DFT results

Within DFT (PBE), β-cobalt is found to have a D(E) averaged from about 0.2 eV below to about 0.2 eV above EF of 1.192 states/eV per atom, an average Fermi velocity of 3.683 10⁵ m/s, a DOS spin polarization near EF of -74.41 %, a shear modulus (VRH average) of 98.82 GPa, a VRH Young's modulus of 255.2 GPa and an elastic stiffness c11 of 282.7 GPa. When it is measured, the Young's modulus is 199.7 GPa (β (fcc), 298 K) and the C11 is 225 GPa (298 K). When Co (P63/mmc) is measured, the shear modulus is 80 GPa (298 K). Within r2SCAN meta-GGA, AgAu₂Sn in Pmm2, #25 is found to have a D(E) averaged from about 0.2 eV below to about 0.2 eV above EF of 0.275 states/eV per atom. GeSiCSn in Pmm2, #25 was studied in DFT (PBE), where its D(E) averaged from about 0.2 eV below to about 0.2 eV above EF equals 0.318 states/eV per atom and its average Fermi velocity equals 7.645 10⁵ m/s. Within DFT (PBEsol), TaPbS₂ in P6₃/mmc, #194 is found to have a D(E) averaged from about 0.2 eV below to about 0.2 eV above EF of 0.313 states/eV per atom. Ni₃Pt in P6̄m2, #187 (same cell size and shape as Ni₃Fe) was studied in SCAN, where its D(E) averaged from about 0.2 eV below to about 0.2 eV above EF equals 1.542 states/eV per atom, its average Fermi velocity equals 2.376 10⁵ m/s, its DOS spin polarization near EF equals -81.02 % and its max. atomic spin moment ms equals 0.842 μ_B. Within DFT (PBE), sodium thallide (NaTl) in Fd3̄m, #227 (+1% equibiaxial strain in (110)) is found to have a D(E) averaged from about 0.2 eV below to about 0.2 eV above EF of 0.430 states/eV per atom, an average Fermi velocity of 6.538 10⁵ m/s, an energy difference ΔE with respect to the unstrained lattice of 0.623 meV/atom and an average in-plane normal stress (+ tensile, − compressive) of 0.353 GPa. W2N in P-31m was studied in DFT (PBE) (remark: doubtful), where its D(E) averaged from about 0.2 eV below to about 0.2 eV above EF equals 0.518 states/eV per atom. Within DFT (PBEsol), Cd₃SnSe₂Te₂ in Pmmm, #47 is found to have a D(E) averaged from about 0.2 eV below to about 0.2 eV above EF of 0.166 states/eV per atom.